| formula | space group | system | functional | mean atomic volume [Å3/atom] | experimental value |
|---|---|---|---|---|---|
| B2 Ba1 Na4 O30 Si10 Ti2 | P1̄, No. 2 | - | r²SCAN | 12.1 | - |
| Pb16CrZr15O48 | P1 | - | r²SCAN | 14.4 | - |
| Ga2 N1 Sc4 | I4/mmm, No. 139 | - | r²SCAN+rVV10 | 18.5 | - |
| Bi1 Br4 Li1 | C2/m, No. 12 | - | r²SCAN+rVV10 | 29.9 | - |
| Co4 Pt1 | I4/m, No. 87 | - | r²SCAN | 11.9 | - |
| Co6 N1 S8 | Cm, No. 8 | non-spin-polarized | r²SCAN | 13.9 | - |
| BaBi2Nb2O9 | Fmm2 | - | HSE06 | 14.5 | - |
| Bi3 La1 O12 Ti3 | Pc, No. 7 | - | r²SCAN+rVV10 | 12.6 | - |
| Ge1 Se4 Sr2 | Ama2, No. 40 | - | r²SCAN | 29.4 | volume 28.70 Å³/atom (diffraction) |
| Al2 Ba3 Si2 | Immm, No. 71 | - | r²SCAN+rVV10 | 31.2 | volume 29.86 Å³/atom (diffraction) |
| Pt1 Ti2 | I4/mmm, No. 139 | - | r²SCAN | 15.9 | - |
| La11Au12GaBi16 | P2 | - | HSEsol | 26.7 | - |
| Ge1 K1 N1 O1 | Pca2₁, No. 29 | - | r²SCAN | 15.2 | - |
| Ca3 Pd7 Si4 | C2/m, No. 12 | - | r²SCAN | 17.1 | - |
| N3 U1 Zr2 | P3̄m1, No. 164 | - | r²SCAN | 12.9 | - |
| ZrTe₃ (zirconium tritelluride) | P2₁/m, No. 11 | - | r²SCAN+rVV10 | 29.6 | volume 28.95 Å³/atom (293 K, diffraction) |